First-principles data

Compound	Space group	Case	Theory	Remark	Result	lab value
Rh	Fm-3m	-	SCAN	-	volume 13.6 Å³/atom	volume 13.75 Å³/atom (diffraction)
NbO<sub>8</sub>Ti<sub>2</sub>V	Cmm2, orthorhombic	under 3 GPa	GGA-PBEsol	-	longest distance from Nb to its first shell of neighbours 1.988 Å; change in volume -1.282 %	-
FeNiPdPt	Pmmm, orthorhombic	-1.5% biaxial strain parallel to (010)	EAM (force field)	-	energy relative to the unstrained cell 3.438 meV/atom; mean in-plane stress, positive in tension -2.931 GPa	-
RbVBr3	P63/mmc	-	GGA-PBE	doubtful	hole mass (harmonic mean over directions) 2.765 m_e	-
zinc-blende hafnium carbide	-	ε_[111] = +2.4%, uniaxial	MS2	-	energy relative to the unstrained cell 4.762 meV/atom; uniaxial stress, positive in tension 4.320 GPa	-
BGaN<sub>2</sub>	P-4m2, tetragonal	-	AM05	-	elastic constant C13 171.7 GPa; elastic constant C33 497.6 GPa; elastic constant C44 216.1 GPa; Poisson's ratio (Hill average) 0.219; Vickers hardness (empirical estimate) 27.27 GPa; longitudinal speed of sound in a polycrystal 9.694 km/s	-
S<sub>4</sub>VW	P-6m2, hexagonal	[0001]–[11-20] shear strain: +4.5%	PBE+D3(BJ)	-	magnetic moment 0.13 μB/atom	-
Hf<sub>2</sub>N<sub>4</sub>RuTi	Pmmm, orthorhombic	under 4 GPa	GGA-PBE	-	density of states within about 0.2 eV of the Fermi level 0.473 states/eV per atom	-
Ga<sub>4</sub>Se<sub>3</sub>Te	P3m1, trigonal	under 2 GPa	HSE06@PBE	-	calculated smallest direct gap 1.139 eV	-
Bi<sub>2</sub>In<sub>5</sub>P<sub>3</sub>	I-4m2, tetragonal	-	r²SCAN	-	shear modulus (Hill average) 23.47 GPa; Young's modulus (Hill average) 61.16 GPa; elastic constant C11 91.18 GPa; elastic constant C12 24.32 GPa; elastic constant C13 40.45 GPa; elastic constant C33 73.53 GPa	-
GeCrTe3	-	sheet, +2% biaxial strain in its plane	r²SCAN	-	largest spin moment on one atom 3.058 μB	-
MoN<sub>2</sub>Nb	P-6m2, hexagonal	-	SCAN	-	density of states within about 0.2 eV of the Fermi level 0.361 states/eV per atom	-
In<sub>2</sub>PSb	R3m, rhombohedral	under 4 GPa	GGA-PBEsol	-	volume 28.5 Å³/atom	-
FeAsS	P21/c	-	GGA-PBEsol	-	volume 13.8 Å³/atom	volume 14.62 Å³/atom (diffraction)
AlMo<sub>6</sub>Pt	Pm-3, cubic	-1.6% biaxial strain parallel to (110)	EAM (force field)	-	volume 15.9 Å³/atom	-
MgAgN	F-43m	-	PET-OMat-S (machine-learned potential)	-	formation energy 0.21 eV/atom	-